Calculated properties

compound & symmetry & system & theory & remark & result & lab value \\
\hline
tetragonal TiNbV & P4/nmm & (110) face, 8.9 Å thick & HSE12s & - & E$_{vac}$ − E$_F$ 4.64 eV & - \\
Co2ZnAl3 & P4/mmm & - & optB86b-vdW & doubtful: it includes the strain energy of another functional's geometry & formation enthalpy -0.38 eV/atom & - \\
tetragonal manganese dicyanamide & P4₂/mnm & O substituting for N (next to 1 C), 1 in 24 & PBEsol+DMFT & not the ground state & long-time d-shell moment in the paramagnet (maximum over sites) 4.801 Bohr magnetons; instantaneous d-shell moment (maximum over sites) 4.822 Bohr magnetons & - \\
trigonal IrGe$_4$ & P3$_1$21 & substitutional Sb on the Ir site (SbIr), sublattice concentration 1/6 & optB88-vdW & doubtful: it includes the strain energy of another functional's geometry & substitution energy E$_{sub}$ 2.92 eV & - \\
hexagonal diamond Si & P6$_3$/mmc & (10$\bar{1}$1) face, H-capped slab of thickness 13.2 Å & TASK & - & conduction band minimum below the vacuum level 3.42 eV & - \\
tetragonal Sc$_2$RuCo & P4/mmm & substitutional Pd on the Co site (PdCo), sublattice concentration 1/8 & r2SCAN+rVV10 & - & average DOS within approximately ±0.4 eV of the Fermi level 0.526 states/eV per atom & - \\
orthorhombic SiC & Amm2 & - & DFT-HSE06 & doubtful: it includes the strain energy of another functional's geometry & formation enthalpy 0.16 eV/atom & SiC (phase not stated): formation enthalpy -15 kcal/mol (298 K) \\
monoclinic CdPSe$_2$S & C2/m & atomically thin sheet, 1 ML & r2SCAN+D3(BJ) & - & valence band maximum below the vacuum level 6.03 eV & - \\
tetragonal Ca$_2$Pd$_3$AuAs$_4$ & P$\bar{4}$m2 & neutral As monovacancy (VAs) (site 3 of 3), 40-site supercell & r2SCAN+SOC & - & average DOS within approximately ±0.4 eV of the Fermi level 0.411 states/eV per atom & - \\
tetragonal HfPt$_2$Ni & P4/mmm & substitutional Sc on the Hf site (ScHf), sublattice concentration 1/8 & SOGGA & doubtful: it includes the strain energy of another functional's geometry & substitution energy E$_{sub}$ -0.18 eV & - \\
monoclinic La$_3$Ag$_4$Sn$_2$Ge$_2$ & C2/m & - & DFT-HSE06 & doubtful: it includes the strain energy of another functional's geometry & formation enthalpy -0.69 eV/atom & - \\
monoclinic In$_4$GaP$_2$Sb$_3$ & C2 & - & DFT-r2SCAN & - & volumetric mass density 5.306 g/cc; average nearest-neighbor distance ⟨d$_{NN}$⟩ 2.663 Å; mean bond length at the Ga site for 4-fold coordination 2.582 Å & - \\
monoclinic Fe$_2$Pd$_5$ & C2/c & (001) face, 3.5 Å thick & HISS & - & average DOS within approximately ±0.2 eV of the Fermi level 0.268 states/eV per atom; spin polarization near the Fermi level 16.53 % & - \\
monoclinic CaWO$_4$ & C2/c & substitutional Lu on the Ca site (LuCa), sublattice concentration 1/4 & r2SCAN+D3(BJ)-ATM & - & substitution energy E$_{sub}$ 0.35 eV & - \\
monoclinic BaGaSnSb$_3$ & P2$_1$/m & neutral Sb monovacancy (VSb) (next to 2 Ba, 3 Ga and 1 Sn), 24-atom simulation cell, with respect to the elemental phases & DFT-r2SCAN & - & formation energy 1.67 eV & - \\
monoclinic FeCo$_3$Ni$_2$ & C2/m & - & DFT-PBEsol & without LO-TO splitting & highest-frequency Γ mode without LO–TO splitting 295 1/cm & - \\
triclinic Li$_2$Sn$_2$Se$_3$ & P$\bar{1}$ & substitutional Ga on the Sn site (GaSn), sublattice concentration 1/10 & optB88-vdW & - & calculated largest eigenvalue gap in the neighborhood of the Fermi level 0.207 eV; calculated E$_{LUMO}$ − E$_{HOMO}$ 0.000 eV & - \\
tetragonal YCoGa$_5$ & P4/mmm & substitutional Fe on the Co site (FeCo), sublattice concentration 1/4 & DFT-PBEsol & - & substitution energy E$_{sub}$ 0.32 eV & - \\
MgS & P42/mnm & (001) surface, 10.2 Å film & DFT-PBEsol & - & valence band maximum below the vacuum level 6.13 eV & - \\
tetragonal NiGa$_5$ & I4/mcm & substitutional Cu on the Ni site (CuNi), sublattice concentration 1/4 & DFT-PBEsol & doubtful & average DOS within approximately ±0.4 eV of the Fermi level 0.239 states/eV per atom & - \\
monoclinic Pt$_2$Pd$_5$ & C2/m & - & DFT-HSE06 & - & average DOS within approximately ±0.4 eV of the Fermi level 1.244 states/eV per atom & - \\
SnGe5Si2 & Pm & neutral Ge-on-Sn antisite, 32-atom cell, from the pure elements & DFT-PBEsol & - & formation energy -0.32 eV & - \\
tetragonal Ga$_3$As$_2$Sb & P$\bar{4}$m2 & neutral As-on-Sb antisite (AsSb), 24-atom simulation cell, with respect to the elemental phases & SOGGA & - & formation energy -0.48 eV & - \\
rhombohedral NbSeTe & R3m & atomically thin sheet, N = 2 layers & DFT (LDA) & - & cleaving energy 0.36 J m⁻² & - \\
rock salt ErS & - & - & MACE-MPA-0 (machine-learned potential) & not the ground state & volume 20.4 Å^3/atom & volume 20.15 Å³/atom (diffraction) \\
hexagonal Ag$_3$Cu & P$\bar{6}$m2 & substitutional Zn on the Cu site (ZnCu), sublattice concentration 1/9 & DFT-HSE06 & - & substitution energy E$_{sub}$ -0.42 eV & - \\
trigonal TiAl & P3m1 & substitutional Nb on the Ti site (NbTi) (site 1 of 5), sublattice concentration 1/20 & DFT-HSE06 & - & average DOS within approximately ±0.4 eV of the Fermi level 0.623 states/eV per atom & - \\
La10Ag8ZnCu & I4/mmm & - & MACE-MPA-0 (machine-learned potential) & - & modulus of rigidity (Hill average) 16.85 GPa; Young's modulus E in the Hill approximation 45.18 GPa; max. Γ phonon freq. (computed cell) 113.9 1/cm; alloy formation enthalpy from the P4/mmm parent compounds La$_5$Ag$_4$Cu and La$_5$Ag$_4$Zn 1.986 meV atom⁻¹; isotropic Poisson ratio (VRH) 0.341; longitudinal sound velocity v$_l$ (polycrystalline) 3.121 km/s & - \\
tetragonal Mn$_3$Au$_4$ & I4/mmm & (110) face, 7.0 Å thick & PET-OMat-S (machine-learned potential) & not the ground state & surface formation energy 0.87 J m⁻² & - \\
tetragonal MnNi$_5$Sb & P4/mmm & neutral Sb-on-Ni antisite (SbNi) (12-fold site), 28-site supercell & BEEF-vdW & - & average DOS within approximately ±0.4 eV of the Fermi level 0.710 states/eV per atom; spin polarization near the Fermi level 1.46 %; M$_{tot}$ per cell 18.34 Bohr magnetons; maximum site-projected spin moment 3.309 Bohr magnetons & - \\
monoclinic CuCdAlS$_3$ & Cm & - & DD-r2SCANH & - & calculated largest eigenvalue gap in the neighborhood of the Fermi level 2.239 eV; calculated E$_{LUMO}$ − E$_{HOMO}$ 2.239 eV & - \\
monoclinic ZnMoO$_4$ & C2/m & neutral Mo monovacancy (VMo) (site 2 of 2), 24-site supercell & DFT-PBEsol & - & calculated largest eigenvalue gap in the neighborhood of the Fermi level 2.738 eV; calculated E$_{LUMO}$ − E$_{HOMO}$ 2.738 eV & undoped ZnMoO4 (wolframite, P2/c): band gap 3.22 eV \\